DFT results

Crystal	Space group	Functional	Result	lab value
In2Ba4Se2S5	P4/mbm	r²SCAN+rVV10	hole effective mass in the ab plane 1.1 m_e; c-axis hole mass mh,c 11 m_e	-
La8GeP3Te4	R-3m	r²SCAN+rVV10	R at λ = 450 nm 31 %; R at λ = 550 nm 28 %; R at λ = 633 nm 22 %; R at λ = 650 nm 22 %	-
Cd2Pr	P6/mmm	r2SCAN	C11 117 GPa; C12 37.7 GPa; C13 38.1 GPa; C33 45.5 GPa; C44 20.1 GPa	-
IrCoFe14	Cmmm	r2SCAN	calculated energy band gap 0.00 eV	-
ordered Ga0.7Al0.3	P-1	r2SCAN	C11 84.3 GPa; C12 43.0 GPa; C13 58.7 GPa; C22 95.5 GPa; C23 49.0 GPa; C33 106 GPa	-
TeSeO4	Pmmn	r2SCAN	bandgap (r2SCAN, SOC not included) 3.02 eV	-
La3Al2O7	I4/mmm	r2SCAN	ħω_p (intraband, unscreened) 1.88 eV; minimum unscreened ħω_p over polarizations 0.50 eV; lowest plasmon energy 0.78 eV; interband absorption edge 0.81 eV; width of the transparency window above the plasmon 0.03 eV; fraction of incident sunlight absorbed by an opaque specimen 81 %	-
Ca3Bi2O7	Cmc21	r2SCAN	electric field gradient Vzz at Bi -11.9 ×10²¹ V/m²; ηQ(Bi) 0.32; magnitude of e²qQ/h at the Bi site 122 MHz; highest Bi NQR frequency 20.1 MHz	-
AuSc3O	I4/mcm	r2SCAN	Sc 3d orbital occupancy per atom 1.8; occupied Sc 3d band center relative to the Fermi level -2.21 eV; Au 5d orbital occupancy per atom 9.5; occupied Au 5d band center relative to the Fermi level -5.16 eV; O 2p orbital occupancy per atom 5.0; occupied O 2p band center relative to the Fermi level -6.99 eV	-
CaMg2In5	I4/mmm	r2SCAN	mean Bader basin volume V_Bader of Ca 14.6 Å^3; mean Bader basin volume V_Bader of Mg 8.2 Å^3; mean Bader basin volume V_Bader of In 32.8 Å^3	-
Ca2Pt4Ga3Si	P-4m2	r2SCAN	volume-normalised absorption cross-section of a small spherical particle in water over 400–700 nm 25 μm²/μm³; volume-normalised absorption cross-section of a small spherical particle in water over 700–1350 nm 3.9 μm²/μm³	-
MoBi2O6	I-42m	r²SCAN shifted to the HSE06 gap with spin–orbit coupling	long-wavelength limit of the optical refractive index n∞ 2.39; high-frequency dielectric constant 5.69; refractive index at 589 nm 2.52; double refraction at long wavelengths 0.050; birefringence value (Δn) at λ = 589 nm 0.074; Abbe value 13	-
Zn3FeSc2	R-3m	r2SCAN	Sc 3d orbital occupancy per atom 2.1; occupied Sc 3d band center relative to the Fermi level -1.54 eV; Fe 3d orbital occupancy per atom 6.8; occupied Fe 3d band center relative to the Fermi level -2.50 eV; Zn 3d orbital occupancy per atom 9.9; occupied Zn 3d band center relative to the Fermi level -7.32 eV	-
SrCuSn6	P4/mmm	r2SCAN	electric field gradient Vzz at Sr 3.45 ×10²¹ V/m²; ηQ(Sr) 0.00; magnitude of e²qQ/h at the Sr site 25.4 MHz; highest Sr NQR frequency 4.24 MHz; electric field gradient Vzz at Cu -0.21 ×10²¹ V/m²; ηQ(Cu) 0.00	-
CoMg2I6	P-31m	r²SCAN+U+rVV10	CBM effective mass 7.80 m_e	-
InPd2Er	Fm-3m	r2SCAN	atomic volume 18.8 A^3/atom	volume 18.63 Å³/atom (diffraction)
MnRb2F5	P4/mmm	r²SCAN+U	energy separation to the next valence band of the same spin 1.57 eV	-
C6H4N2O10Zn	C2/c	r²SCAN with spin–orbit coupling	r2SCAN+SOC band gap 2.23 eV	-
UYBa2S6	P2_1/c	r²SCAN+rVV10	electron effective mass for density of states calculations 4.8 m_e; NC (300 K) 2.6e+20 cm⁻³; energy separation to the next conduction band of the same spin 0.00 eV; valence-band density-of-states effective mass 26 m_e; effective DOS Nv (T = 300 K) 3.3e+21 cm⁻³; energy separation to the next valence band of the same spin 0.00 eV	-
Sr2NiRhO6	Fm-3m	r²SCAN+U	mean Bader basin volume V_Bader of Sr 15.7 Å^3; mean Bader basin volume V_Bader of Ni 7.8 Å^3; mean Bader basin volume V_Bader of Rh 9.2 Å^3; mean Bader basin volume V_Bader of O 11.9 Å^3	-
In4Ni2MgCa	Amm2	r2SCAN	Ni 3d orbital occupancy per atom 9.0; occupied Ni 3d band center relative to the Fermi level -1.57 eV; In 5s orbital occupancy per atom 1.2; occupied In 5s band center relative to the Fermi level -5.79 eV; In 5p orbital occupancy per atom 2.5; occupied In 5p band center relative to the Fermi level -2.98 eV	-
InZnHf4C2	P-6m2	r2SCAN	nearest-neighbour bond length d(Hf–C) 2.26 Å; nearest-neighbour bond length d(Hf–Zn) 2.97 Å; nearest-neighbour bond length d(Hf–In) 3.13 Å	-
RhBa6I3Br2	C2/m	r²SCAN+rVV10	electric field gradient Vzz at Rh -1.93 ×10²¹ V/m²; ηQ(Rh) 0.84; electric field gradient Vzz at Br 0.30 ×10²¹ V/m²; ηQ(Br) 0.43; magnitude of e²qQ/h at the Br site 2.21 MHz; highest Br NQR frequency 1.14 MHz	-
SnMg2LaSi	I4mm	r2SCAN	Sn 5p orbital occupancy per atom 3.5; occupied Sn 5p band center relative to the Fermi level -2.52 eV; Si 3p orbital occupancy per atom 3.6; occupied Si 3p band center relative to the Fermi level -2.67 eV	-